DFT results

| formula | symmetry | case | theory | remark | top zone-centre optical mode [cm-1] | expt. |
|---|---|---|---|---|---|---|
| Cd3SeTe2 | P3m1 | -3.6% uniaxial strain along [0001] | PET-MAD-S 1.6 (machine-learned potential) | without LO-TO splitting | 181 | - |
| Ge2As2Te5 | P-3m1 | - | rVV10 | without LO-TO splitting | 176 | - |
| CdSnSbBi | Pmm2 | - | LDA | doubtful: it relaxed to a cell whose proportions differ from the given one's by over 8%; without LO-TO splitting | 119 | - |
| TiHfN2 | P-6m2 | - | PET-OMat-S (machine-learned potential) | without LO-TO splitting | 581 | - |
| CdHg2SeTe2 | P3m1 | sheared by +5.4% between the [1-100] and [11-20] axes | PBE | without LO-TO splitting | 148 | - |
| boron nitride (BN) | Fmm2 | under uniaxial strain of +2% in the [010] direction | rev-vdW-DF2 | without LO-TO splitting | 1342 | unstrained BN (hexagonal, AA' stacking, P63/mmc): highest zone-centre phonon 1366 cm⁻¹ (Raman spectroscopy) |
| Th2AsO2I | P4mm | - | PBEsol | without LO-TO splitting | 456 | - |
| hexagonal close-packed nickel | - | - | revPBE | without LO-TO splitting | 273 | - |
| PtCuAl2 | P4/mmm | - | PBEsol | without LO-TO splitting | 321 | - |
| HgZnS2 | P63mc | - | PET-MAD-S 1.6 (machine-learned potential) | without LO-TO splitting | 323 | - |
| Ru4Ge3C | R3 | +1.5% strain along [0001], no Poisson relaxation | PBE | without LO-TO splitting | 574 | - |
| Cu4SbAs | P4mm | - | PET-MAD-S 1.6 (machine-learned potential) | without LO-TO splitting | 209 | - |
| α-CsCl | Pm-3m | +0.5% biaxial strain in the (001) plane | LDA | without LO-TO splitting | 110 | CsCl (Pm-3m): highest zone-centre phonon 101 cm⁻¹ (film, far-infrared transmission) |
| WMoS4 | - | freestanding sheet, +1.5% equibiaxial in-plane strain | Stillinger-Weber (force field) | without LO-TO splitting | 498 | - |
| HgMgSeTe | Pmm2 | - | PBE+D3 | without LO-TO splitting | 281 | - |
| NaGe2 | P-3m1 | - | PBE | without LO-TO splitting | 244 | - |
| La2FeAlO6 | R-3 | - | CHGNet 0.3.0 (machine-learned potential) | without LO-TO splitting | 737 | - |
| Ni2CuSn | F-43m | - | PBEsol | without LO-TO splitting | 228 | - |
| Ga4P3As | P-4m2 | biaxial ε_∥ = -1.6%, (001) plane | LDA | without LO-TO splitting | 389 | - |
| Ba2F3Cl | R3m | - | SevenNet-0 (machine-learned potential) | without LO-TO splitting | 285 | - |
| HgZn3S4 | P-4m2 | +1.2% biaxial strain in the (001) plane | CHGNet 0.3.0 (machine-learned potential) | without LO-TO splitting | 286 | - |
| MnFeCoNi5 | Pmm2 | - | MEAM (force field) | without LO-TO splitting | 304 | - |
| nickeline (nickel monoarsenide) | P63/mmc | +2% biaxial (10-10) strain at constant perpendicular cell length | PBE | without LO-TO splitting | 258 | - |
| cubic SrZrO3 | Pm-3m | - | PBEsol | doubtful; without LO-TO splitting | 567 | - |